First-principles data

With PBE+D3, we obtain for ordered Sn₀.₅Si₀.₅O₂ (Pmn2₁, #31) a computed band gap of 1.6 eV.
With DFT (LDA), we obtain for MoTaNbC₃ (I4mm, #107) a formation energy of -0.4 eV/atom.
Calculations on HfC (P63mc) with GW (G₀W₀@PBE) yield a computed smallest direct gap of 1.152 eV.
With vdW-DF-C09, we obtain for ZrSnTe₄ (P3̄m1, #164) an elastic constant C33 of 48.18 GPa and an elastic constant C44 of 5.98 GPa.
Calculations on WMoS4 (P-6m2) (+2.25% biaxial strain in the (0001) plane, other dimensions held) with optB88-vdW (remark: without LO-TO splitting) yield a highest zone-center phonon frequency of 440 cm-1.
Calculations on ScGaAs2O8 (P-4) (on the lattice of ScGaP2O8) with revPBE yield a computed band gap of 4.0 eV.
With TPSS, we obtain for ScGe₂TaO₆ (Amm2, #38) a volume of 13 Å³/atom.
With PET-MAD-S 1.6 (machine-learned potential), we obtain for SnSi₅C₃Ge₃ (P3m1, #156) a shear modulus (Hill average) of 61.39 GPa, a Young's modulus (Hill average) of 155.4 GPa, an elastic constant C11 of 187.8 GPa, an elastic constant C12 of 59.74 GPa, an elastic constant C13 of 60.50 GPa and an elastic constant C33 of 269.0 GPa.
With SevenNet-0 (machine-learned potential), we obtain for Ge₃S₂Se (I4/mmm, #139) (remark: without LO-TO splitting) a highest zone-center phonon frequency of 154 cm-1.
Calculations on Hf₂NbTi₂C₅ (R3m, #160) (biaxial ε∥ = -0.75%, (0001) plane) with DFT-r2SCAN yield a density of states within about 0.2 eV of the Fermi level of 0.213 states/eV per atom, an energy relative to the unstrained cell of 2.455 meV/atom and a mean in-plane stress, positive in tension of -4.559 GPa.
With DFT-PBE, we obtain for fcc Ca (Fm-3m) (at 2 GPa) a density of states within about 0.2 eV of the Fermi level of 1.197 states/eV per atom.
Calculations on ordered Hf₀.₅Zr₀.₂₅Ti₀.₂₅O₂ (P2, #3) with DFT-PBE yield a computed band gap of 3.0 eV.
With r2SCAN+rVV10, we obtain for Pt3SSe5 (P3m1) (+1.5% biaxial strain in the (0001) plane) a density of states within about 0.2 eV of the Fermi level of 0.178 states/eV per atom.
Calculations on BaSrCaMgSi₂O₈ (P3m1, #156) (+3% [0001] uniaxial strain) with DFT-PBE yield a volume of 13 Å³/atom.
With DFT-PBEsol, we obtain for zinc-blende FeN (P = 12 GPa) (remark: doubtful) a volume of 9 Å³/atom. Measurements on FeN (F-43m) at ambient pressure find a volume of 9.99 Å³/atom (diffraction).
With DFT-PBEsol, we obtain for a sheet of MoReTe4 a density of states within about 0.2 eV of the Fermi level of 0.370 states/eV per atom.
Calculations on BaHgTe₂ (R3̄m, #166) with WC yield a volume of 34 Å³/atom.
With DFT-r2SCAN, we obtain for NaBaNbBiO6 (F-43m) a density of states within about 0.2 eV of the Fermi level of 0.171 states/eV per atom.
Calculations on ZrC (Fm3̄m, #225) (at the lattice parameters of TaC) with DFT-PBE (remark: doubtful; without LO-TO splitting) yield a highest zone-center phonon frequency of 552 cm-1.
Calculations on NaZnP (P4/nmm, #129) (uniaxial ε_[001] = +3%, ε⊥ = 0) with PBE+D3 yield an energy relative to the unstrained cell of 3.400 meV/atom and a uniaxial stress, positive in tension of 2.255 GPa.
With CHGNet 0.3.0 (machine-learned potential), we obtain for Mg2Pb (Fm-3m) a volume of 28 Å³/atom. Experiment gives it a volume of 26.38 Å³/atom (293 K, diffraction).
With PBE+U, we obtain for Ba2RuCrO6 (I4/mmm) a largest spin moment on one atom of 2.810 μB.
Calculations on TiGeSi₄N₈ (Pm, #6) with PET-MAD-S 1.6 (machine-learned potential) (remark: without LO-TO splitting) yield a highest zone-center phonon frequency of 1034 cm-1.
Calculations on Mo₃TlN (Pm3̄m, #221) with DFT-PBE yield a density of 11.35 g/cm³, a mean distance to the nearest neighbour of 2.273 Å, a lattice constant a of 4.199 Å and a mean distance from the Mo site to its 2 nearest neighbours of 2.099 Å.
With DFT-PBEsol, we obtain for VNb₂WC₄ (Pmm2, #25) (at the lattice parameters of TaNb₂WC₄) a density of states within about 0.2 eV of the Fermi level of 0.733 states/eV per atom.
Calculations on TiSiO₄ (C2, #5) (biaxial ε∥ = +0.5%, (001) plane) with DFT-PBEsol yield a longest distance from Ti to its first shell of neighbours of 1.803 Å and a strain normal to the (001) plane of -0.547 %.
Calculations on In₅GaN₆ (Cm, #8) with DFT-PBEsol yield a formation energy of -0.1 eV/atom.
With PET-OMat-S+D3(BJ) (machine-learned potential), we obtain for FeB₂ (Pnma, #62) (biaxial ε∥ = +1%, (010) plane) a volume of 7 Å³/atom. Experimentally, unstrained FeB2 (P6/mmm) has a volume of 8.12 Å³/atom (diffraction).
With DFT-HSE06, we obtain for InGaAlAs3 (P63mc) a computed smallest direct gap of 0.972 eV.
Calculations on SnSSe (R3m) (on the lattice of WSSe) with DFT (LDA) yield a density of states within about 0.2 eV of the Fermi level of 0.587 states/eV per atom and a mean Fermi velocity of 7.249 10⁵ m/s.
With DFT-PBEsol, we obtain for Cd₂GaTaAs₄ (Pmm2, #25) a bulk modulus of 61 GPa.
With DFT-PBEsol, we obtain for TaCrN₂ (P3m1, #156) (spin-polarized, FM) a computed band gap of 0.0 eV.